KSnSb (space group #186) was studied in DFT-PBEsol, where its bulk modulus equals 23 GPa.

Within DFT (LDA), Sc$_2$GaN$_3$ (space group #156) (at the lattice parameters of In$_2$GaN$_3$) is found to have a calculated smallest direct gap of 2.091 eV.

PbTe (space group #194) was studied in GLLB-SC, where its mean electron effective mass equals 0.19 electron masses. Measurements on PbTe (halite, Fm-3m) find an electron mass of 0.21 m_e (density-of-states).

ordered W$_{0.5}$Mo$_{0.5}$S$_2$ (space group #6) ((001) plane strained biaxially by +1%) was studied in PBE+D3(BJ), where its volume equals 18 Å³ per atom.

Within DFT (LDA), Cu$_2$Se (space group #224) is found to have a volume of 22 Å³ per atom. As measured, Cu2Se (F-43m) has a volume of 16.60 Å³/atom (diffraction).

HfO$_2$ (space group #164) was studied in rev-vdW-DF2, where its bulk modulus equals 78 GPa. Experimentally, HfO2 (PbCl2 type, Pnma) has a bulk modulus of 340 GPa.

A freestanding sheet of VCrCl$_6$ (uniaxially strained in-plane by -1%, normal to a shortest lattice vector) was studied in PET-OMat-S (machine-learned potential), where its energy relative to the unstrained cell equals 0.350 meV/atom and its uniaxial stress, positive in tension equals -0.286 N/m.

cubic CdTe ((001) plane strained biaxially by +1.5%) was studied in DFT-r2SCAN (remark: without LO-TO splitting), where its highest zone-center phonon frequency equals 135 cm⁻¹. Measurements on unstrained CdTe (F-43m) find a highest zone-centre phonon of 141 cm⁻¹ (Raman scattering).

LiAlH$_4$ (space group #88) (under uniaxial strain of +1% in the [001] direction) was studied in DFT-PBEsol, where its calculated band gap equals 3.6 eV.

Within DFT-PBEsol, MgY$_2$S$_4$ (space group #227) (at the lattice parameters of MgSc$_2$S$_4$) is found to have a static dielectric constant of 13.

HfZrSnS$_6$ (space group #156) was studied in SevenNet-0 (machine-learned potential), where its shear modulus (Hill average) equals 21.72 GPa, its Young's modulus (Hill average) equals 60.24 GPa, its elastic constant C11 equals 112.1 GPa, its elastic constant C12 equals 70.85 GPa, its elastic constant C13 equals 79.64 GPa and its elastic constant C33 equals 116.6 GPa.

Li$_2$AgSn (space group #216) was studied in PET-OMat-S (machine-learned potential), where its formation energy equals -0.4 eV per atom.

ordered Hf$_{0.5}$Zr$_{0.5}$Cl$_4$ (space group #3) ((001) plane strained biaxially by +1.5%) was studied in DFT (LDA) (remark: doubtful), where its hole mass (harmonic mean over directions) equals 1.964 m_e.

anatase TiO2 (space group I41/amd) was studied in mBJ, where its hole mass (harmonic mean over directions) equals 1.911 m_e. In the lab, it shows a hole mass of 0.8 m_e (anatase, 298 K).

RbBr (space group Fm-3m) (on the lattice of RbI) was studied in HSE06+D4, where its calculated smallest direct gap equals 4.873 eV. In the lab, unstrained RbBr (rock salt, Fm-3m) shows a band gap of 7.2 eV (mostly low-temperature values).

Within PET-MAD-S 1.6 (machine-learned potential), GeSi$_2$O$_6$ (space group #5) ((001) plane strained biaxially by +1%) is found to have an energy relative to the unstrained cell of 0.662 meV/atom and a mean in-plane stress, positive in tension of 0.816 GPa.

Pb$_2$MgS$_2$Se (space group #164) ((0001) plane strained biaxially by +2%) was studied in SevenNet-l3i5 (machine-learned potential), where its volume equals 25 Å³ per atom.

PbSi$_7$C$_8$ (space group #156) (under uniaxial strain of +0.75% in the [0001] direction) was studied in DFT-r2SCAN, where its calculated smallest direct gap equals 1.028 eV.

Within PBE+D3(BJ), KNaZn$_2$F$_6$ (space group #225) (under 9 GPa) is found to have a volume of 12 Å³ per atom.

In$_3$Al$_3$N$_5$P (space group #156) ((0001) plane strained biaxially by +1.6%) was studied in DFT-r2SCAN, where its strain normal to the (0001) plane equals -1.109 %.

GdN (space group Fm-3m) (-0.5% biaxial strain in the (110) plane) was studied in PET-OMat-S (machine-learned potential), where its energy relative to the unstrained cell equals 0.782 meV/atom and its mean in-plane stress, positive in tension equals -1.602 GPa.

MnP (space group #194) was studied in LAK (remark: doubtful: it includes the strain energy of another functional's geometry), where its formation energy equals -0.3 eV per atom. Experiment gives MnP (CoP type) a formation enthalpy of -23 kcal/mol (298 K).

IrNi$_2$Cu$_2$ (space group #166) was studied in revPBE, where its formation energy equals 0.0 eV per atom.

Within MEAM (force field), MnCo (space group #123) ((110) plane strained biaxially by -2%) is found to have an energy relative to the unstrained cell of 5.737 meV/atom and a mean in-plane stress, positive in tension of -4.159 GPa.

ordered Ge$_{0.5}$Si$_{0.5}$S$_2$ (space group #82) was studied in DFT-PBE, where its volume equals 24 Å³ per atom.

BiTaN$_2$Cl$_2$ (space group #65) was studied in DFT-PBE (remark: doubtful: the k-mesh, or the interpolation on it, may be too coarse), where its density of states within about 0.2 eV of the Fermi level equals 0.197 states/eV per atom.

Within DFT-PBEsol, In2GeSiO7 (space group Cm) is found to have a lattice constant a of 6.600 Å, a lattice constant b of 8.770 Å, a lattice constant c of 4.848 Å, a density of 5.352 g/cm³, a mean distance to the nearest neighbour of 1.764 Å and a β of the conventional cell of 102.0 °.

SnSi4C2Ge3 (space group Cm) was studied in DFT-PBE, where its formation energy equals 0.3 eV per atom.

ordered GaP$_{0.8}$As$_{0.2}$ (space group #44) was studied in DFT-PBE, where its volume equals 21 Å³ per atom.

tetragonal SrSnO3 (space group I4/mcm) was studied in HSE06@PBE, where its calculated band gap equals 3.0 eV. When SrSnO3 (Pnma) is measured, the band gap is 4.1 eV.

K$_2$NiVF$_8$ (space group #13) was studied in PBE+U, where its net magnetic moment equals 0.2 μB per atom.

Within DFT-PBE, MgCuGe$_2$O$_4$ (space group #6) is found to have a spin polarisation near the Fermi level of -15.40 %.